DFT results

Compound & Space group & System & Functional & Remark & Result & measured \\
\hline
HgGaBr4 & P-1 & +1.5% equibiaxial strain in (001) & HSE06+D3 & - & theoretical minimum direct band gap 3.555 eV; E_strain 0.183 meV/atom; mean in-plane stress σ_∥ (positive = tensile) 0.191 GPa & - \\
rutile vanadium dioxide & - & +1.5% axial strain in the [110] direction & MACE-MPA-0 (machine-learned potential) & - & cell volume per atom 10.4 A^3/atom & unstrained VO2 (P42/mnm): volume = 9.77 Å³/atom (diffraction) \\
Sc2PtAl4Pb2 & I4/mmm & - & SevenNet-0 (machine-learned potential) & - & lowest zone-center optical phonon frequency (negative if imaginary) 30.15 1/cm & - \\
ordered Ba0.25Sr0.75O2 & Fmmm & -3% axial strain in the [001] direction & r²SCAN & - & cell volume per atom 15.7 A^3/atom & - \\
C12H16Cl2AuN4O2 & P-1 & -1.6% equibiaxial strain in (001) & rVV10 & - & E_strain 0.365 meV/atom; mean in-plane stress σ_∥ (positive = tensile) -0.386 GPa & - \\
B4PBiSb2 & Pmm2 & - & PET-MAD-S 1.6 (machine-learned potential) & - & bulk modulus B 109 GPa & - \\
La2AsTe & P6_3/mmc & - & r²SCAN & - & C33 106.5 GPa; C44 47.28 GPa; VRH Poisson's ratio 0.267; polycrystalline longitudinal sound velocity 4.195 km s⁻¹; transverse elastic wave velocity in the polycrystal 2.365 km s⁻¹; Debye temperature Θ_D from the average sound velocity 246.1 K & - \\
HfNb3Pt4Si4 & Pm & - & MS0 & doubtful: it includes the strain energy of another functional's geometry & enthalpy of formation -0.88 eV per atom & - \\
La4Te3 & R-3m & - & MACE-MPA-0 (machine-learned potential) & - & cell volume per atom 36.3 A^3/atom & - \\
ReO3-type tungsten(VI) oxide & - & +1.5% shear, axes [110] and [001] & LDA & - & E_strain 0.651 meV/atom; shear stress 1.031 GPa & - \\
MgHg3Se3Te & Pmm2 & - & SCAN & - & cell volume per atom 24.1 A^3/atom & - \\
InAl3SbAs3 & P3m1 & - & PET-MAD-S 1.6 (machine-learned potential) & - & G_VRH 32.05 GPa; isotropic Young's modulus in the Voigt–Reuss–Hill (VRH) scheme 81.76 GPa; C11 105.9 GPa; C12 42.23 GPa; C13 30.13 GPa; C33 130.0 GPa & - \\
Sc4PAsSb2 & P2/m & - & HSE06 & - & density of states within about 0.2 eV of the Fermi energy 0.116 states/eV per atom & - \\
ordered SrSe0.25Te0.75 & Cmmm & +2.4% uniaxial deformation along [100], cell otherwise fixed & GLLB-SC & - & theoretical VBM–CBM gap 3.56 eV & - \\
Hf2NbS5Te & Cm & -0.5% axial strain in the [100] direction & r2SCAN+D3(BJ) & - & longest S–neighbour distance in the first coordination sphere 2.544 angstrom; strain averaged over the two transverse directions 0.082 % & - \\
La & I4/mmm & - & PBEsol & - & density of states within about 0.4 eV of the Fermi energy 1.605 states/eV per atom; Γ-point frequency of the computational cell's topmost phonon branch 102.6 1/cm & - \\
ZrNb2Mn3 & I4/mmm & - & PBEsol & - & density of states within about 0.4 eV of the Fermi energy 0.752 states/eV per atom; spin polarisation of the electronic states near the Fermi level -2.69 %; maximum local spin moment 0.050 Bohr magnetons & - \\
MgPb2SnTe3S & Pm & - & PET-MAD-S 1.6 (machine-learned potential) & without LO-TO splitting & highest-frequency Γ mode without LO–TO splitting 261 1/cm & - \\
δ-potassium hexafluoroaluminate & - & +1% equibiaxial strain in (001) & r²SCAN & - & E_strain 0.684 meV/atom; mean in-plane stress σ_∥ (positive = tensile) 1.132 GPa & - \\
Ti2Ir3CuSi4 & P-4m2 & - & optB86b-vdW & - & enthalpy of formation -0.58 eV per atom & - \\
Ti2MoCu & Fm-3m & - & LAK & doubtful: it includes the strain energy of another functional's geometry & enthalpy of formation -0.07 eV per atom & - \\
Fe6Ga2N & P4/mmm & - & r²SCAN & doubtful & enthalpy of formation -0.10 eV per atom & - \\
AuS & P21/c & - & vdW-DF3-opt2 & - & Debye temperature Θ_D from the average sound velocity 174.1 K & - \\
VNi2Al & P4/mmm & +2% equibiaxial strain in (001) & r2SCAN+rVV10 & - & cell volume per atom 11.8 A^3/atom & - \\
La3Al15Si5O37 & Cc & - & HISS & - & theoretical VBM–CBM gap 7.21 eV & - \\
Pt2CuAl4 & I4/mmm & - & HSE06 & - & density of states within about 0.2 eV of the Fermi energy 0.228 states/eV per atom & - \\
Sn2S3Se & - & sheet & HSE06 & - & valence band maximum below the vacuum level 6.88 eV & - \\
RuCo2Ni2Si10 & R3m & at 3 GPa & HSE06 & - & density of states within about 0.4 eV of the Fermi energy 0.200 states/eV per atom & - \\
scandium aluminate (ScAlO3) & P2_1/m & - & PBEsol & - & enthalpy of formation -3.33 eV per atom & - \\
IrCo6Ni5 & Cmmm & - & HISS & - & theoretical VBM–CBM gap 0.00 eV & - \\
Li2Si3O7 & Pbcm & -0.8% uniaxial strain along [100] & DD-r2SCANH & - & theoretical minimum direct band gap 9.900 eV & - \\
ditantalum boride (Ta2B) & I4/mcm & +4.5% biaxial strain parallel to (001), zero out-of-plane strain & r²SCAN & - & density of states within about 0.2 eV of the Fermi energy 0.480 states/eV per atom; E_strain 95.58 meV/atom; mean in-plane stress σ_∥ (positive = tensile) 22.87 GPa & - \\